cubic ordered Ga0.75Al0.25N [P-43m, no. 215] (+1% axial strain in the [111] direction) was studied in GGA-PBE, where its average volume per atom equals 12 A^3/atom. Within SevenNet-l3i5 (machine-learned potential), η-Hf3N2 [R-3m] (-2% biaxial strain in the (0001) plane) is found to have an average volume per atom of 14 A^3/atom. Within PET-MAD-S 1.6 (machine-learned potential), tetragonal Sn3ZnS2Se2 [I4/mmm, no. 139] is found to have an average volume per atom of 24 A^3/atom. Within rSCAN, hexagonal NaSr2AsI2 [P-6m2, no. 187] is found to have an average volume per atom of 36 A^3/atom. Within LDA, Mg3H4Se5 [P-3m1] (at 4 GPa) is found to have an average volume per atom of 16 A^3/atom. Eu2ZnAl3 [R-3m] was studied in GGA-PBEsol, where its average volume per atom equals 20 A^3/atom. Within PET-MAD-S 1.6 (machine-learned potential), tetragonal GaCu2 [I4/mmm, no. 139] is found to have an average volume per atom of 13 A^3/atom. trigonal HfAsI [P3m1, no. 156] (+1% (0001) biaxial strain) was studied in PET-OMAD-S+D3(BJ) (machine-learned potential), where its average volume per atom equals 26 A^3/atom. Within SevenNet-l3i5 (machine-learned potential), rhombohedral NiF3 [R-3c] is found to have an average volume per atom of 12 A^3/atom. Within r²SCAN, monoclinic ordered Ge0.25Si0.75 [P2/m, no. 10] is found to have an average volume per atom of 21 A^3/atom. Within r²SCAN, Pd2Ni2SiGe3 [Pm] (+3% uniaxial strain along [100]) is found to have an average volume per atom of 15 A^3/atom. Within GGA-PBE, monoclinic ZrW2N3 [C2/m, no. 12] is found to have an average volume per atom of 11 A^3/atom. TaWN2 [Imm2] was studied in r²SCAN, where its average volume per atom equals 11 A^3/atom. Within GGA-PBE, orthorhombic In2GaSc2Sb5 [Imm2, no. 44] is found to have an average volume per atom of 35 A^3/atom. anatase HfO2 (external pressure of 9 GPa) was studied in GGA-PBEsol, where its average volume per atom equals 13 A^3/atom. Measurements on HfO2 (P21/c) at ambient pressure find a volume of 11.53 Å³/atom (diffraction). tetragonal Cs2Pb2Cl3I3 [P-4m2, no. 115] (external pressure of 6 GPa) was studied in r²SCAN+rVV10, where its average volume per atom equals 36 A^3/atom. trigonal Au3Pd2Cu2Al2 [P3m1, no. 156] (-0.75% axial strain in the [0001] direction) was studied in EAM (force field), where its average volume per atom equals 16 A^3/atom. Within GGA-PBE, monoclinic MnFe4Pt2Ni3 [Pm, no. 6] is found to have an average volume per atom of 13 A^3/atom. monoclinic WMoS2Se2 [Cm, no. 8] (+3.6% axial strain in the [001] direction) was studied in PET-OMAD-S+D3(BJ) (machine-learned potential), where its average volume per atom equals 18 A^3/atom. Within MACE-MPA-0 (machine-learned potential), orthorhombic ordered Zr0.25Ti0.75S2 [C222, no. 21] is found to have an average volume per atom of 21 A^3/atom. Within r²SCAN, cubic K2SeBr6 [Fm-3m, no. 225] is found to have an average volume per atom of 32 A^3/atom. Experiment gives it a volume of 30.91 Å³/atom (diffraction). orthorhombic BaTiO3 was studied in SevenNet-0 (machine-learned potential), where its average volume per atom equals 14 A^3/atom. Experimentally, it has a volume of 12.85 Å³/atom (diffraction). trigonal LaLuY2O6 [P3m1, no. 156] (-2.25% (0001) biaxial strain) was studied in GGA-PBE, where its average volume per atom equals 14 A^3/atom. trigonal ZnSnN2 [P3m1, no. 156] was studied in LDA, where its average volume per atom equals 13 A^3/atom. tetragonal ordered InAs0.5Sb0.5 [P-4m2, no. 115] was studied in SevenNet-l3i5 (machine-learned potential), where its average volume per atom equals 33 A^3/atom. cubic ordered Cd0.75Hg0.25Te [P-43m, no. 215] (external pressure of 4 GPa) was studied in LDA, where its average volume per atom equals 31 A^3/atom. monoclinic MoCrGe2S2 [P2/m, no. 10] (+1.5% (001) biaxial strain) was studied in PET-OMat-S (machine-learned potential), where its average volume per atom equals 18 A^3/atom. Within GGA-PBE, TaMoN2 [C2/m] is found to have an average volume per atom of 11 A^3/atom. hexagonal BN [P-6m2, no. 187] was studied in rev-vdW-DF2, where its average volume per atom equals 9 A^3/atom. As measured, BN (F-43m) has a volume of 5.91 Å³/atom (diffraction). hexagonal Na3Bi [P63/mmc] was studied in LDA, where its average volume per atom equals 29 A^3/atom. tetragonal ordered ZnSe0.4Te0.6 [I-4m2, no. 119] (+1.5% axial strain in the [001] direction) was studied in Stillinger-Weber (force field), where its average volume per atom equals 26 A^3/atom. Within GFN1-xTB (tight binding), hexagonal TaMo3S8 [P-6m2, no. 187] (+1.5% (0001) biaxial strain) (remark: doubtful: it relaxed to a cell whose proportions differ from the given one's by over 8%) is found to have an average volume per atom of 18 A^3/atom.